NbW3S3Se5 in P3m1 by r2SCAN+D3(BJ) => atomic volume 19.8 Å³ per atom
Zr2V2Ge3 (zirconium vanadium germanide) in C2/m by PBEsol => atomic volume 16.6 Å³ per atom
intermetallic VPt3 in P6_3/mmc by vdW-DF-cx => atomic volume 14.5 Å³ per atom; vs experimental value: VPt3 (Pm-3m): volume = 14.59 Å³/atom (diffraction)
C12H12S4 in P2_1/c by LDA => atomic volume 9.2 Å³ per atom; vs experimental value: volume = 10.66 Å³/atom (296 K, diffraction)
Ni5Si (nickel silicide) in P-62m by MACE-MPA-0 (machine-learned potential) => atomic volume 10.8 Å³ per atom
intermetallic Sr6ZnAl in Cmmm by r²SCAN => atomic volume 42.6 Å³ per atom
intermetallic MnIrPt6 in I4/mmm, (001)-plane biaxial strain: +2.4% by PET-OMat-S (machine-learned potential) => atomic volume 15.6 Å³ per atom
Hg4MgS2Se3 in Imm2 by r²SCAN => atomic volume 27.5 Å³ per atom
Ag2CdSiS2Se2 in C2, +1.6% biaxial strain in the (001) plane by r²SCAN => atomic volume 24.1 Å³ per atom
1T-titanium disulfide, under uniaxial strain of -1% in the [0001] direction by GFN1-xTB (tight binding) (remark: doubtful: it relaxed to a cell whose proportions differ from the given one's by over 8%) => atomic volume 17.2 Å³ per atom; vs experimental value: unstrained TiS2 (P-3m1): volume = 18.96 Å³/atom (diffraction)
RbZn4P3 (rubidium zinc phosphide) in R-3m by MACE-MPA-0 (machine-learned potential) => atomic volume 21.4 Å³ per atom; vs experimental value: RbZn4P3 (P4/mmm): volume = 20.74 Å³/atom (200 K, diffraction)
intermetallic Ta6MoW4Ir in Imm2 by r²SCAN => atomic volume 16.6 Å³ per atom
intermetallic Sc5Ni in C2/m, at 2 GPa by LDA => atomic volume 19.0 Å³ per atom
intermetallic YScAu2Cd2 in P4/mmm by r²SCAN => atomic volume 21.0 Å³ per atom
PtNi8CuSn2 in P3m1 by r²SCAN => atomic volume 12.4 Å³ per atom
V2Zr2SiGe in I4mm by PBEsol => atomic volume 16.2 Å³ per atom
Be3CdHg3S7 (beryllium cadmium mercury sulfide) in R3m, under uniaxial strain of -0.5% in the [0001] direction by PBEsol => atomic volume 20.1 Å³ per atom
SnCa6SiO2 in P4/mmm by r²SCAN => atomic volume 21.7 Å³ per atom
B4BiAsSb2 in Amm2, (001)-plane biaxial strain: -0.8% by PBEsol => atomic volume 17.1 Å³ per atom
HfZr2TiTe8 in P2/m by r2SCAN+D3(BJ) => atomic volume 29.8 Å³ per atom
intermetallic ZrAu2Al in P6_3/mmc by SOGGA => atomic volume 18.0 Å³ per atom
ZnCd2S2Se in P3m1, at 6 GPa by r²SCAN => atomic volume 22.6 Å³ per atom
Mn2AlB2 MAB phase in Cmmm, +2% uniaxial strain along [001] by CHGNet 0.3.0 (machine-learned potential) => atomic volume 9.4 Å³ per atom; vs experimental value: unstrained Mn2AlB2 (Cmmm): volume = 9.35 Å³/atom (diffraction)
intermetallic CaIr2In2 in I4/mmm, under uniaxial strain of +3% in the [001] direction by vdW-DF-C09 => atomic volume 21.6 Å³ per atom